Experimentally, Sn (I41/amd) has a volume of 27.06 Å³/atom (298 K, diffraction). When simple cubic tin is calculated with PBE+D3, the volume is 30 Å^3/atom.
We ran PBE on TbCo3Ni2Ge [P63/mmc] and found that its lattice parameter a is 4.769 Å and its unit-cell edge length c is 19.16 Å.
Experimentally, SnTe (Fm-3m) has a volume of 31.11 Å³/atom (diffraction). When rock-salt tin telluride [Fm-3m, #225] is calculated with r²SCAN, the volume is 32 Å^3/atom.
We ran PET-MAD-S 1.6 (machine-learned potential) on ordered In0.8Al0.2N [R3m, #160] and found that its volume is 15 Å^3/atom.
We ran PBE on Mn2Fe2Ni [Fmm2, #42] and found that its theoretical bandgap is 0.0 eV.
When a 2D sheet of niobium disulfide is calculated with GFN1-xTB (tight binding) (remark: without LO-TO splitting), the top zone-centre optical mode is 357 1/cm.
Experimentally, unstrained ZrP2 (Pnma) has a volume of 16.69 Å³/atom (diffraction). When ZrP2 [Pnma] (-1% uniaxial strain along [010]) is calculated with MACE-MPA-0 (machine-learned potential), the volume is 16 Å^3/atom.
When ordered Sc0.8Ga0.2N [C2/m, #12] (at the lattice parameters of Sc4InN5) is calculated with LDA, the theoretical bandgap is 0.4 eV.
When ordered Sc0.75Al0.25N [Cmmm, #65] is calculated with PBEsol, the lattice parameter a is 6.176 Å, the unit cell dimension b is 8.805 Å, the unit-cell edge length c is 3.099 Å, the density is 4.294 g cm⁻³ and the average nearest-neighbor distance ⟨dNN⟩ is 2.168 Å.
We ran rVV10 on a sheet of PbSe (+1% uniaxial strain in its plane, at right angles to a shortest lattice vector, other dimensions held) (remark: doubtful) and found that its directionally averaged hole effective mass (harmonic mean) is 0.139 m_e.
Experimentally, VB2 (P6/mmm) has a bulk modulus of 322 GPa. When hexagonal vanadium diboride is calculated with r2SCAN+rVV10, the incompressibility is 300 GPa.
We ran PBE on Na2OsO4 [P-62m, #189] (ε_biax = -1.2% in the (0001) plane) (remark: doubtful: the gap is so narrow that the bands may be inverted) and found that its conduction-band effective mass is 8.96 m_e.
We ran PBE on Rh2CuAl5 [Pm, #6] and found that its volume is 14 Å^3/atom.
As measured, Co2FeAl (Fm-3m) has a = 5.73 Å (polycrystal, X-ray diffraction). We ran PBEsol on full-Heusler Co2FeAl and found that its lattice parameter a is 5.642 Å, its density is 7.421 g cm⁻³ and its average nearest-neighbor distance ⟨dNN⟩ is 2.443 Å.
In experiments on Ga2O3 (C2/m), the formation enthalpy is -1090 kJ/mol, or -2.25 eV/atom. We ran PBE on Ga2O3 [P-3m1] and found that its E_f is -1.7 eV/atom.
When Pb3SnZr2O9 [Cmmm] (at 12 GPa) is calculated with PBEsol (remark: doubtful), the conduction-band effective mass is 0.28 m_e.